Computed values

When the monoclinic Cs3HTe2(1 1 -1) surface [P2_1/c, #14] is calculated with r²SCAN+rVV10, the surface energy σ is 0.26 J/m².
We ran HSE06+D3 on trigonal Ga35AlSe36 [P3m1, #156] and found that its formation enthalpy is -0.68 eV per atom.
When Zr2Mn3Ni [R-3m] is calculated with r²SCAN, the crystal density is 7.03 g cm⁻³, the E_compound − E_competing phases is 0 meV/atom, the cohesive energy per atom is 4.53 eV per atom and the electronic DOS g(E_F) is 0.55 per eV per atom.
We ran r²SCAN on the orthorhombic ordered Ta0.5Nb0.5(0 0 1) surface [Cmmm, #65] and found that its ΔE_ads of undissociated H2O at the r²SCAN level is -0.70 eV.
When the monoclinic Nb5Mo5Si6(0 1 0) surface [Cm, #8] is calculated with RPBE, the ΔE_ads(CO) at the RPBE level is -2.145 eV.
When orthorhombic SrV10O15 [Cmce, #64] is calculated with r²SCAN+U, the formation enthalpy is -2.54 eV per atom.
We ran r²SCAN on the orthorhombic Y2Ru(0 0 1) surface [Pnma, #62] (remark: on (001), C next to Ru and Y, H to Ru) and found that its r²SCAN barrier height E_b for dissociative chemisorption of gaseous CH4 is 0.588 eV, its dissociation barrier of adsorbed CH4 (r2SCAN) is 0.74 eV and its TS energy for CH4 bond scission calculated with the r2SCAN meta-GGA is 0.59 eV.
We ran r²SCAN on rhombohedral Ac3Rh2 [R-3c, #167] and found that its calculated energy band gap is 0.00 eV.
When Li2GeOS2 [Cmc21] is calculated with r²SCAN, the compression modulus is 38 GPa.
We ran r²SCAN+U on orthorhombic BaNd2CoO5 [Immm, #71] and found that its average volume per atom is 15.1 Å³/atom. In the lab, BaNd2CoO5 (Immm) shows a volume of 14.87 Å³/atom (diffraction).
When the orthorhombic Ti2NbC3(2 0 3) surface [Pnma, #62] is calculated with r²SCAN, the surface energy σ is 1.63 J/m².
When Sr8Y3Cu8Nb4SiO32 [P1] is calculated with r²SCAN, the crystal density is 5.72 g cm⁻³, the E_compound − E_competing phases is 112 meV/atom, the cohesive energy per atom is 5.72 eV per atom and the electronic DOS g(E_F) is 0.07 per eV per atom.
We ran r²SCAN+rVV10 on MgCdZn2S4 [I-42m] and found that its energy of the next band above the CBM at the same k-point, relative to the CBM is 1.21 eV, its smallest separation ΔE_min to the next band for near-edge hole states is 0.00 eV, its effective hole mass m_h* along the direction of smallest mass is 0.96 mₑ, its hole effective mass in the heaviest direction is 1.03 mₑ, its absolute VBM offset between spin channels is 0.00 eV and its separation ΔE between the top valence band and the next lower band at the hole band edge is 0.00 eV.
When monoclinic InGaSnO5 [P2/m, #10] is calculated with the study of doping limits (r²SCAN, against HSE06's band edges), the E_CBM − E_pin for n-type doping is -0.17 eV and the p-type doping limit relative to the valence band maximum is 2.46 eV.
We ran DD-r²SCANH with spin-orbit coupling on rhombohedral ordered Ga0.5Al0.5Sb [R3m, #160] and found that its calculated energy band gap is 0.78 eV.
When Zn2SnS4 [I-42m] is calculated with r²SCAN+rVV10, the hydrogenic donor ionization energy E_D is 53.6 meV, the donor Bohr radius is 15.5 Å and the effective static dielectric constant seen by a point charge is 8.7.